| crystal | symmetry | system | theory | result | experiment |
|---|---|---|---|---|---|
| KAgPtF₆ | P312, #149 | (0001) in-plane biaxial strain of -2% | r2SCAN | computed smallest valence-to-conduction band gap at the same k-point 2.297 eV | - |
| PbSnO₃ (lead metastannate) | R-3, #148 | at the lattice parameters of CaSnO₃ | PBEsol | computed smallest valence-to-conduction band gap at the same k-point 2.010 eV | unstrained PbSnO3 (Fd-3m): band gap 2.8 eV (powder, UV-vis diffuse reflectance) |
| C₃IN | P2₁/m, #11 | under 3 GPa pressure | HLE16 | computed smallest valence-to-conduction band gap at the same k-point 3.397 eV | - |
| BaAl₄Se₇ | C2/c, #15 | - | AM05 | computed smallest valence-to-conduction band gap at the same k-point 1.835 eV | - |
| Ag2CdGeSSe3 | Cm | - | r2SCAN | computed smallest valence-to-conduction band gap at the same k-point 0.409 eV | - |
| RbZn₄P₃ | R-3m, #166 | at the lattice parameters of KZn₄P₃ | HSE12 | computed smallest valence-to-conduction band gap at the same k-point 1.498 eV | - |
| Li₂Ge₂S₃ | C2/m, #12 | at the lattice parameters of Li₂Ge₂Se₃ | HSE06 | computed smallest valence-to-conduction band gap at the same k-point 1.631 eV; median photon energy of the optical transitions 4.485 eV | - |
| PoBiBr | P3m1, #156 | under uniaxial strain of +1% in the [11-20] direction | rev-vdW-DF2 | computed smallest valence-to-conduction band gap at the same k-point 0.607 eV | - |
| ordered K₁.₅Na₀.₅AuAs | Pm, #6 | under 8 GPa pressure | r2SCAN | computed smallest valence-to-conduction band gap at the same k-point 1.014 eV | - |
| BaNiF₆ (barium hexafluoronickelate(IV)) | R-3m, #166 | - | AM05 | computed smallest valence-to-conduction band gap at the same k-point 1.423 eV | - |
| HfSe2 | R-3m | - | LDA | computed smallest valence-to-conduction band gap at the same k-point 1.329 eV | HfSe2 (1T, P-3m1): smallest direct gap 2.02 eV (reflectivity) |
| Si₃As₄ | P-43m, #215 | under uniaxial strain of -4.5% in the [111] direction | LDA | computed smallest valence-to-conduction band gap at the same k-point 0.295 eV | - |